First-principles data

NaZnHCl2 in Pmmm, #47, at 10 GPa by DFT (LDA) -> computed electronic band gap 2.0 eV
Ca2CuO2Cl2 in I4/mmm, #139, +2.4% equibiaxial strain in (001), other strain components zero by DFT-PBEsol -> avg. NN distance rNN 2.332 Å, minimum first-shell coordination distance d_min of O 1.961 Å, longest O bond length in the first coordination shell 1.961 Å
ScFeCl6, sheet by DFT-HSE06 -> electron affinity 5.6 eV
Mn2FeCo in Pmmm, #47, +1% isotropic strain within the (001) plane by DFT (LDA) -> longest Fe bond length in the first coordination shell 2.780 Å, ε⊥ (normal to the (001) plane) -0.752 %
ordered Sn0.25Si0.75 in Fmm2, #42 by DFT-PBE -> volumetric mass density 3.343 g/cm³, avg. NN distance rNN 2.433 Å, cell parameter a 4.050 Å, cell length b 9.706 Å, cell length c 10.26 Å, ⟨d⟩ from the Sn site to its 4 NNs 2.610 Å
HgSiN2 in P3m1, #156, +1.2% isotropic strain within the (11-20) plane by DFT-PBE -> mean atomic volume 13 Å3/atom
rhombohedral Sb by PET-OMat-S (machine-learned potential) -> mean atomic volume 32 Å3/atom [experimental value: volume = 29.99 Å³/atom (78 K, diffraction)]
dhcp Al, +2% isotropic strain within the (0001) plane by DFT-PBEsol -> mean atomic volume 16 Å3/atom [experimental value: unstrained Al (Fm-3m): volume = 16.60 Å³/atom (diffraction)]
Ta2MoCd in Fm-3m, #225 by DFT-r2SCAN -> mean atomic volume 18 Å3/atom
CsPbCl3 in R3m, #160, -0.5% isotropic strain within the (0001) plane by DFT-PBEsol -> ε⊥ (normal to the (0001) plane) 0.789 %
TiSiO4 in Pmc21, #26 by SCAN (remark: doubtful: it includes the strain energy of another functional's geometry) -> ΔEf -3.2 eV per atom
SrAl2Ge2 in P-3m1, #164 by DFT-PBEsol -> volumetric mass density 4.170 g/cm³, avg. NN distance rNN 2.679 Å, cell parameter a 4.225 Å, cell length c 7.390 Å, ⟨d⟩ from the Sr site to its 6 NNs 3.149 Å [experimental value: a = 4.225, c = 7.448 Å (trigonal CaAl2Si2-type, 300 K, powder X-ray diffraction)]
Mg2MnFeO6 in P4/mmm, #123 by PET-OMat-S (machine-learned potential) -> frequency of the lowest Γ-point optical mode (negative values denote imaginary frequencies) -321.8 cm⁻¹
ScTaB4 in Pmmm, #47 by DFT-PBE -> ΔEf -0.9 eV per atom
Cd3Ta in I4/mmm, #139, at 8 GPa by DFT (LDA) -> electronic density of states near the Fermi level (within about 0.2 eV) 0.821 states/eV per atom, mean Fermi velocity ⟨vF⟩ 3.561 10⁵ m/s
MgRuP2 in R3m, #160 by DFT-PBE -> mean atomic volume 21 Å3/atom
MoRu2Co in P4/mmm, #123, using the NbRu2Co cell parameters by DFT-PBEsol -> total magnetic moment per atom 0.0 Bohr magnetons per atom
ordered AgCl0.25I0.75 in P3m1, #156, under uniaxial strain of -1% in the [11-20] direction by PBE+D3(BJ) -> mean transverse strain ε_trans 0.400 %
V3MoO6 in R3, #146, +0.8% isotropic strain within the (0001) plane by DFT-r2SCAN (remark: doubtful) -> total magnetic moment per atom 0.3 Bohr magnetons per atom
MnBi2Te4 in R-3m by PBE+D3(BJ) (remark: not the ground state) -> largest atomic spin magnetic moment 4.250 μ_B [experimental value: ordered moment = 4.04 μB (for Mn, 10 K, neutron powder diffraction)]
Rb3As5O9 in P31m by DFT-r2SCAN -> mean atomic volume 21 Å3/atom
TiAl3N4 in Pm-3m, #221, using the TiGa3N4 cell parameters by SCAN -> computed electronic band gap 0.0 eV
Pb4MnS2Te3 in C2/m, #12, +2% isotropic strain within the (001) plane by DFT-PBEsol -> largest atomic spin magnetic moment 4.215 μ_B, energy relative to the unstrained structure 5.530 meV/atom, average in-plane stress (σxx + σyy)/2 (tensile > 0) 1.589 GPa
Bi2O2BrI in P4mm, #99 by PBE+D3 -> mean atomic volume 23 Å3/atom